compound & symmetry & case & method & remark & result & observed \\
\hline
KNaNb2O6 & #6 & - & DD-PBE0 & - & calculated Eg (direct) 4.123 eV & - \\
Ca2ThS4 & #65 & - & DD-RSH-CAM+SOC & - & calculated band-gap energy 3.99 eV & - \\
wurtzite InP & #186 & - & PBEsol+D3 & - & volume 25.4 Å^3/atom & InP (F-43m): volume = 25.41 Å³/atom (diffraction) \\
MoN & #194 & -0.75% uniaxial strain along [0001] & MS2 & - & volume 9.9 Å^3/atom & unstrained MoN (P63mc): volume = 10.01 Å³/atom (diffraction) \\
WV & Fd-3m & - & PET-MAD-S 1.6 (machine-learned potential) & - & volume 14.8 Å^3/atom & - \\
BaSr2Mg & Fm-3m & - & hybrid DFT (HSE06) & - & calculated band-gap energy 0.00 eV & - \\
ScLaInSn & #216 & - & BEEF-vdW & without LO-TO splitting & maximum zone-center phonon frequency (no LO-TO splitting) 129 1/cm & - \\
CuGaO2 & #122 & - & DFT (LDA) & doubtful: it includes the strain energy of another functional's geometry & E_f -1.36 eV/atom & - \\
SrCaAuSb & F-43m & +1.5% uniaxial strain along [100] & DFT (r2SCAN) & - & volume 28.6 Å^3/atom & - \\
GaAlB2N4 & Pm & - & GW (G0W0@r²SCAN) & - & calculated band-gap energy 5.30 eV & - \\
Cs2MoOBr5 & I4mm & +1.5% biaxial strain in the (001) plane & DFT (r2SCAN) & - & volume 35.3 Å^3/atom & - \\
MgZrZn2 & #123 & - & DFT (LDA) & - & DOS within ~0.2 eV of EF 0.530 states/eV per atom; avg. Fermi velocity vF 5.035 10⁵ m/s & - \\